First-principles data

| compound | symmetry | case | functional | remark | average volume per atom [Å³ per atom] | experiment |
|---|---|---|---|---|---|---|
| InGa3AlSb5 | R3m | - | PET-OMAD-S+D3(BJ) (machine-learned potential) | - | 29 | - |
| rock-salt LiBr | - | - | PET-OMAD-S (machine-learned potential) | - | 20 | volume = 20.81 Å³/atom (diffraction) |
| Mn2PBr | R3m | - | DFT-PBE | not the ground state | 26 | - |
| potassium copper oxide (KCuO) | I4/mmm | - | LDA+U | - | 18 | volume = 19.82 Å³/atom (diffraction) |
| CaS3 | Pmm2 | at 1 GPa | LAK | doubtful: the k-mesh, or the interpolation on it, may be too coarse | 22 | - |
| lanthanum yttrium oxide (LaYO3) | P3m1 | - | SevenNet-0 (machine-learned potential) | - | 15 | - |
| Li-Ag-Sn compound Li3Ag3Sn2 | Pmm2 | - | DFT-PBE | - | 18 | - |
| In4NSb3 | P-4m2 | - | MACE-MPA-0 (machine-learned potential) | - | 30 | - |
| GeO2 | P4_12_12 | P = 6 GPa | DFT-PBEsol | - | 11 | GeO2 (P42/mnm) at ambient pressure: volume = 9.21 Å³/atom (diffraction) |
| ordered AlAs0.5Sb0.5 | P3m1 | - | DFT-r2SCAN | - | 26 | - |
| tetragonal SrHfO3 | I4/mcm | - | PET-MAD-S 1.6+D3(BJ) (machine-learned potential) | - | 14 | - |
| hexagonal close-packed Ir | - | - | SevenNet-0 (machine-learned potential) | - | 15 | Ir (Fm-3m): volume = 14.15 Å³/atom (diffraction) |